- TaNi2Cu in Pmmm: HSE06 bulk modulus B 196 GPa
- LaMn2Ga2 in I4/mmm: r²SCAN+SOC (remark: not the ground state) DOS within ~0.2 eV of E_F 0.603 states/eV per atom, maximum local spin moment 3.928 μ_B, maximum absolute local orbital moment 0.003 μ_B
- orthorhombic ZrSi2C3 in #44, -3% [010] uniaxial strain: sX-LDA calculated lowest direct bandgap 0.915 eV
- CsKSb2SSe3 in P1, -0.75% biaxial strain in the (001) plane: r2SCAN a-axis lattice constant 6.875 Å, b-axis lattice constant 6.916 Å, c lattice constant 7.148 Å, volumetric mass density 3.890 g/cm3, average nearest-neighbor distance ⟨d_NN⟩ 2.748 Å, shortest bond length from Cs to its first coordination sphere 3.501 Å
- trigonal Hg4SnPb3S4 in #156: PBEsol isotropic shear modulus μ (Hill approximation) 11.91 GPa, E_VRH 31.59 GPa, elastic stiffness coefficient c11 52.82 GPa, elastic stiffness coefficient c12 21.23 GPa, elastic stiffness coefficient c13 23.93 GPa, elastic stiffness coefficient c33 34.69 GPa
- Hf4Ta4Se3S in I4mm: r2SCAN DOS within ~0.4 eV of E_F 0.484 states/eV per atom
- YSc3InN5 in Imm2: r2SCAN electron effective mass m* 0.34 m_e
- ScNb2Si in P4/mmm: LDA (VWN) DOS within ~0.2 eV of E_F 0.841 states/eV per atom
- monoclinic Sr4SnPbO8 in #12: HSE06 calculated lowest direct bandgap 3.539 eV
- RbMgH2Cl in P4/mmm: PBEsol+D3(BJ)-ATM highest Γ-point phonon frequency of the simulation cell 1044 cm-1
- tetragonal Ti2Ag in #139, -1.5% [001] uniaxial strain: WC V/N 16.7 A^3/atom
- orthorhombic magnesium aluminate (MgAl2O4) in #63: r2SCAN lowest zone-center optical phonon frequency (negative if imaginary) 117.7 cm-1, mean electronic dielectric constant ε_∞ 3.088, polarization-averaged long-wavelength refractive index 1.757 [measured: MgAl2O4 (Fd-3m): electronic permittivity = 2.77 (300 K, infrared reflectance); MgAl2O4 (spinel, Fd-3m): refractive index = 1.719 (ceramic, at 546 nm)]